Calculated properties

Q: What does r2SCAN give for the point defect Ge_Mo in gamma-molybdenum monocarbide (sublattice concentration 1/18)?
A: The lattice constant a is 2.918 Å, the c lattice constant is 2.813 Å, the doped-site bond distance d_avg, averaged over the 6 nearest neighbours is 2.281 Å and the relative variation of the volume per atom is 0.313 %.

Q: What does r2SCAN give for InCr3VTe8 (R3m)?
A: The lattice constant a is 8.119 Å and the c lattice constant is 19.63 Å.

Task: estimate the PET-OMat-S (machine-learned potential) result for the point defect Vac_Ta⁰ (site 1 of 3) in HfTa5C5 (C2/m) (33-atom supercell, referenced to the pure elements).
Answer: E_f 3.38 eV

Task: estimate the MACE-MPA-0 (machine-learned potential) result for the point defect W_i⁰ in YWN3 (Cmcm) (30-atom supercell, referenced to the pure elements).
Answer: E_f 2.40 eV

Task: estimate the r2SCAN+SOC result for Mg3Y3PtSi2 (P-62m).
Answer: N(E) within ~0.2 eV of EF 0.336 states/eV per atom

Q: What does HSE06 give for RbMnAs (P4/nmm) (remark: doubtful: this method may have relaxed the cell to another structure than the given one)?
A: The N(E) within ~0.4 eV of EF is 0.237 states/eV per atom and the maximum site-projected spin moment is 4.099 μ_B.
Experimentally, it has an ordered moment of 4.05 μB (for Mn, at 10.6 K, by neutron diffraction).

Task: estimate the SevenNet-0+D3(BJ) (machine-learned potential) result for a two-dimensional structure of Zr3S2Se4 (C2/m) (layer number N = 1).
Answer: cleaving energy 0.43 J m⁻²

Q: What does PBEsol give for the point defect Vac_Cu⁰ in TiCuAl2 (P1) (supercell size: 36 atoms)?
A: The N(E) within ~0.4 eV of EF is 0.669 states/eV per atom.